Formula & Symmetry & System & Method & Remark & Result & lab value \\
\hline
ordered Sn0.25Ge0.25Si0.5O2 & #1 & - & GGA-PBEsol & - & m_e* 0.69 m₀ & - \\
GdTlTe2 & #166 & - & r2SCAN meta-GGA & - & largest atomic spin magnetic moment 6.784 μ_B & - \\
Ni4Zn & R-3m & (10-11) surface, 8.6 Å film & HISS & doubtful: the cells may be in different spin or electronic states, so their differences needn't come from the stated change & net magnetization 0.72 Bohr magnetons per atom & - \\
Co6CuAg2Al6 & Fmmm & - & GGA-PBEsol & - & average volume per atom 12.7 Å³/atom & - \\
Ruddlesden-Popper distrontium titanate & - & - & GGA-PBEsol & - & E_f -3.18 eV atom⁻¹ & formation enthalpy -2288 kJ/mol (298 K, Kubaschewski's thermochemical tables) \\
Ba5AuAg4 & #123 & (110) surface plane, t_film = 8.5 Å & HISS & - & work function Φ 2.42 eV & - \\
Zn4InPbSi2As8 & #38 & - & DFT-LDA & doubtful: it includes the strain energy of another functional's geometry & E_f -0.10 eV atom⁻¹ & - \\
double perovskite barium calcium tungsten oxide & #225 & (110) surface plane, t_film = 5.9 Å & r2SCAN meta-GGA & - & E_vac − E_CBM 1.93 eV & - \\
Hf4ZnAlN2 & #187 & (11-20) surface plane, t_film = 6.4 Å & r2SCAN meta-GGA & - & surface energy γ 2.03 J/m^2 & - \\
dihafnium silicide & #140 & Pt_{Hf}, 1/16 substitution & HSE06 hybrid DFT & - & substitution energy 0.83 eV & - \\
zinc-blende cadmium monosulfide & #216 & C_{S}, 1/16 substitution & r2SCAN meta-GGA & doubtful & largest atomic spin magnetic moment 0.638 μ_B & - \\
ordered CdS0.2Te0.8 & #160 & (11-20) surface plane, t_film = 4.5 Å & r2SCAN meta-GGA & - & calculated band gap 2.39 eV & - \\
Ca5Ag4Zn & #123 & (110) surface plane, t_film = 10.3 Å & HSE06 hybrid DFT & - & work function Φ 2.89 eV & - \\
Rh8Co & #139 & (001) surface plane, t_film = 7.5 Å & r2SCAN meta-GGA & not the ground state; doubtful: it includes the strain energy of another functional's geometry & surface energy γ 2.51 J/m^2 & - \\
Co2Pt2Ni3 & #166 & (11-20) surface plane, t_film = 6.5 Å & r2SCAN meta-GGA & - & mean nearest-neighbour (NN) spacing 2.410 Å; geometric slab thickness excluding atomic radii 5.356 Å; shortest interatomic distance 2.309 Å & - \\
Pb4SnSe2Te3 & I4mm & (100) surface, 4.4 Å film & GGA-PBEsol & - & calculated lowest direct bandgap 1.077 eV & - \\
ScAgZn2 & #216 & Vac_{Sc}^{×}, 32 atoms/cell & HSE06 hybrid DFT & - & N(E) within ~0.4 eV of E_F 0.335 states/eV per atom & - \\
BaSr2In3Sn3H3 & #146 & - & r2SCAN meta-GGA & - & harmonic average of the effective mass of holes over crystal directions 0.088 m₀; E_mix (ref. BaInSnH and SrInSnH, both P3m1) 0.455 meV/atom & - \\
YHf2N3 & #164 & - & r2SCAN meta-GGA & - & average volume per atom 12.4 Å³/atom & - \\
NbTi3O8 & #12 & In_{Ti} (site 1 of 2), 1/12 substitution & HSE06 hybrid DFT & doubtful: the cells may differ in a second way, such as a distortion that only some of them made, so their differences needn't come from the stated change & N(E) within ~0.4 eV of E_F 0.233 states/eV per atom & - \\
Mn4NiAuN2 & #187 & Pd_{Ni}, 1/4 substitution & PBEsol+DMFT & - & maximum long-time d-shell magnetic moment in the paramagnetic phase 3.644 μ_B; instantaneous d-shell moment (maximum over sites) 3.815 μ_B & - \\
ordered W0.625Mo0.375 & #25 & Vac_{Mo}^{×} (next to 6 Mo and 2 W), W-rich limit, 32-atom supercell & r2SCAN meta-GGA & - & formation enthalpy 3.51 eV & - \\
Au5In6Sb4 & P1 & neutral In-on-Au antisite (site 4 of 5), 30-atom cell & r2SCAN meta-GGA & - & N(E) within ~0.4 eV of E_F 0.350 states/eV per atom & - \\
VRuRhZn & F-43m & Ti substituting for V, 1 in 8 & DFT-LDA & - & N(E) within ~0.4 eV of E_F 0.322 states/eV per atom & - \\
ordered RuCl2.5Br0.5 & #38 & - & r2SCAN meta-GGA & - & N(E) within ~0.4 eV of E_F 0.695 states/eV per atom & - \\
strontium metasilicate & #2 & Y_{Sr} (site 3 of 3), 1/6 substitution & r2SCAN meta-GGA & - & total magnetic moment per cell 1 μ_B; largest atomic spin magnetic moment 0.160 μ_B & - \\
LaY4Al2 & - & slab cut parallel to the (11-20) plane, thickness ≈ 8 Å, indices referred to the ordered cell, Ga substituted for the outermost Al & GGA-PBEsol & - & N(E) within ~0.2 eV of E_F 1.269 states/eV per atom & - \\
Y3In3Se5S & #8 & - & r2SCAN meta-GGA & - & harmonic average of the effective mass of holes over crystal directions 0.286 m₀; maximum zone-centre phonon frequency ω_max of the modelled cell 237.6 1/cm; E_mix (ref. YInSe2 and YInS2, both R3m) -0.922 meV/atom & - \\
TaMo3Se7Te & P3m1 & neutral O interstitial, 36-atom cell & v2-sregTM & doubtful: the cells may differ in a second way, such as a distortion that only some of them made, so their differences needn't come from the stated change & N(E) within ~0.4 eV of E_F 0.254 states/eV per atom & - \\
RbCl2 & #139 & Ar_{i}^{×}, Rb-rich limit, 30-atom supercell & HSE06 hybrid DFT & doubtful: it includes the strain energy of another functional's geometry & formation enthalpy 0.25 eV & - \\
Sr2Pd4InGa & C2/c & - & SCAN+rVV10 & - & N(E) within ~0.4 eV of E_F 0.341 states/eV per atom & - \\
ordered Cd0.2Hg0.8Te & #44 & (100) surface plane, t_film = 6.9 Å & GGA-PBEsol & doubtful: the cells may differ in a second way, such as a distortion that only some of them made, so their differences needn't come from the stated change & E_vac − E_CBM 4.05 eV & - \\